{"formula": "rhombohedral PbMgSSe", "sg": "R3m", "xc": "PBE0@PBE", "theoretical minimum vertical band gap [eV]": 2.253}
{"formula": "orthorhombic SnSi₂O₆", "sg": "C222", "xc": "rigid-ion Morse (force field)", "average volume per atom [Å3/atom]": 16.8}
{"formula": "AlAs", "case": "biaxial ε∥ = -0.5%, (001) plane", "xc": "WC", "remark": "doubtful", "average electron effective mass [m0]": 0.31, "experiment": "unstrained AlAs (F-43m): electron mass 0.34 m_e (300 K, density-of-states, per valley)"}
{"formula": "Ni2PBr", "sg": "P-6m2", "case": "on the lattice of Cu2PBr", "xc": "rev-vdW-DF2", "average nearest-neighbour interatomic distance [Å]": 2.292, "average Ni-site bond length (first coordination sphere) [Å]": 2.329}
{"formula": "Hf2ZrSnTe8", "sg": "P2/m", "xc": "r2SCAN+rVV10", "density of electronic states g(E) within roughly 0.4 eV on either side of the Fermi level [states/eV per atom]": 0.284}
{"formula": "tetragonal SrMgO₄", "sg": "I422", "xc": "DFT (PBEsol)", "average volume per atom [Å3/atom]": 11.5}
{"formula": "rhombohedral SnNi₂Sc₂S", "sg": "R3m", "case": "biaxial ε∥ = +1%, (0001) plane", "xc": "PET-OMat-S (machine-learned potential)", "average volume per atom [Å3/atom]": 17.8}
{"formula": "cubic InPd", "sg": "Pm3̄m", "case": "biaxial ε∥ = +3%, (001) plane", "xc": "LAK", "remark": "without LO-TO splitting", "maximum zone-center phonon frequency (no LO-TO splitting) [cm^-1]": 120}
{"formula": "hexagonal AlTi₃", "sg": "P6₃/mmc", "case": "shear strain of +2.4% between the [0001] and [11̄00] directions", "xc": "r2SCAN+rVV10", "E_strained − E_unstrained [meV/atom]": 1.995, "shear component of the stress tensor [GPa]": 1.624}
{"formula": "tetragonal CoRuSi₄", "sg": "P4/mmm", "xc": "SevenNet-l3i5 (machine-learned potential)", "remark": "doubtful: it relaxed to a cell whose proportions differ from the given one's by over 8%", "average volume per atom [Å3/atom]": 13.9}
{"formula": "MgO", "case": "+1.5% uniaxial strain parallel to [111]", "xc": "PET-MAD-S 1.6 (machine-learned potential)", "average volume per atom [Å3/atom]": 9.4, "experiment": "unstrained MgO (Fm-3m): volume 9.35 Å³/atom (300 K, diffraction)"}
{"formula": "tetragonal MoGeSi", "sg": "I4mm", "case": "(001) biaxial strain, ε∥ = +3%, ε⊥ = 0", "xc": "DFT (PBEsol)", "remark": "doubtful", "density of electronic states g(E) within roughly 0.2 eV on either side of the Fermi level [states/eV per atom]": 0.124}
{"formula": "cubic SnNaS₂", "sg": "Fd3̄m", "xc": "SevenNet-l3i5 (machine-learned potential)", "highest Gamma-point phonon wavenumber of the calculated cell [cm^-1]": 238.2, "energy relative to the R3̄m ordering [meV/atom]": 9.270}
{"formula": "orthorhombic ZnCdSSe", "sg": "Pmm2", "case": "(001) biaxial strain, ε∥ = +1.6%, ε⊥ = 0", "xc": "GLLB-SC", "average electron effective mass [m0]": 0.13}
{"formula": "monoclinic MoHfO₅", "sg": "Pm", "case": "-3% uniaxial strain parallel to [100]", "xc": "PBE0@PBE", "theoretical band-gap energy [eV]": 2.55}
{"formula": "orthorhombic CdSn₃O₄", "sg": "Amm2", "case": "in the Sn₃ZnO₄ lattice", "xc": "PBE+D3(BJ)", "average nearest-neighbour interatomic distance [Å]": 2.191, "average Cd-site bond length (4 nearest neighbors) [Å]": 2.279}
{"formula": "Ba4Zn2AsPBi2", "sg": "Cm", "case": "-1.5% biaxial strain in the (001) plane", "xc": "DFT (PBE)", "cell length a [Å]": 15.37, "cell length b [Å]": 6.782, "lattice parameter c [Å]": 7.172, "density ρ [g/cm^3]": 5.942, "average nearest-neighbour interatomic distance [Å]": 2.927, "smallest first-neighbour distance of bismuth [Å]": 2.870}
{"formula": "PtPd3Si4", "sg": "P4mm", "xc": "DFT (PBE)", "density of electronic states g(E) within roughly 0.2 eV on either side of the Fermi level [states/eV per atom]": 0.243}
{"formula": "trigonal Mo₃WTaP₅", "sg": "P3m1", "xc": "DFT (PBEsol)", "cell length a [Å]": 3.221, "lattice parameter c [Å]": 16.05, "density ρ [g/cm^3]": 9.295, "average nearest-neighbour interatomic distance [Å]": 2.450, "smallest first-neighbour distance of tungsten [Å]": 2.445, "largest W–ligand distance in the first coordination shell [Å]": 2.450}
{"formula": "AuInAl", "sg": "F-43m", "xc": "DFT (PBE)", "bulk modulus [GPa]": 77}
{"formula": "InSb", "xc": "rev-vdW-DF2", "average volume per atom [Å3/atom]": 36.6, "experiment": "volume 33.98 Å³/atom (diffraction)"}
{"formula": "tetragonal Al₂Co₂Ti", "sg": "I4mm", "case": "+2% uniaxial strain parallel to [100]", "xc": "DFT (PBEsol)", "lattice parameter c [Å]": 15.57, "density ρ [g/cm^3]": 5.832, "average nearest-neighbour interatomic distance [Å]": 2.470, "smallest first-neighbour distance of titanium [Å]": 2.513, "largest Ti–ligand distance in the first coordination shell [Å]": 2.972, "average transverse strain [%]": -0.719}
{"formula": "trigonal NiCo₂Si₆", "sg": "P3̄m1", "xc": "LAK", "density of electronic states g(E) within roughly 0.2 eV on either side of the Fermi level [states/eV per atom]": 0.215}
{"formula": "monoclinic CuAgZr₄", "sg": "C2/m", "case": "+1.5% uniaxial strain parallel to [010]", "xc": "DFT (r2SCAN)", "cell length a [Å]": 11.85, "cell length b [Å]": 3.298, "lattice parameter c [Å]": 6.524, "density ρ [g/cm^3]": 7.262, "average nearest-neighbour interatomic distance [Å]": 2.913, "smallest first-neighbour distance of zirconium [Å]": 2.891}
{"formula": "monoclinic Sn₄Cu₉Ag₃", "sg": "Pm", "case": "+4.5% uniaxial strain parallel to [001]", "xc": "SevenNet-l3i5 (machine-learned potential)", "average volume per atom [Å3/atom]": 15.9}
{"formula": "monoclinic GaIn₂AlN₄", "sg": "Cm", "case": "shear strain of +1.5% between the [010] and [100] directions", "xc": "PBE0@PBE", "theoretical minimum vertical band gap [eV]": 2.318}
{"formula": "tetragonal NbTaN₂", "sg": "P4/mmm", "xc": "DFT-LDA", "remark": "doubtful: it includes the strain energy of another functional's geometry", "E_f [eV/atom]": -1.34}
{"formula": "AuCu3Sb4", "sg": "P2/m", "xc": "PET-OMAD-S (machine-learned potential)", "bulk modulus [GPa]": 90}
{"formula": "orthorhombic SiGe₃O₈", "sg": "Immm", "case": "biaxial ε∥ = +1.5%, (001) plane", "xc": "rigid-ion Morse (force field)", "average volume per atom [Å3/atom]": 9.3}
{"formula": "CdTiN2", "sg": "R-3m", "xc": "GLLB-SC", "hole eff. mass (directional harmonic avg.) [m0]": 0.406}
{"formula": "tetragonal NbTaIn₂O₈", "sg": "I4̄m2", "xc": "DFT-LDA", "E_f [eV/atom]": -2.37}
{"formula": "monoclinic SiSe₂", "sg": "C2", "xc": "HSE06@PBE", "theoretical band-gap energy [eV]": 2.32, "experiment": "SiSe2 (phase not stated): band gap 2.4 eV"}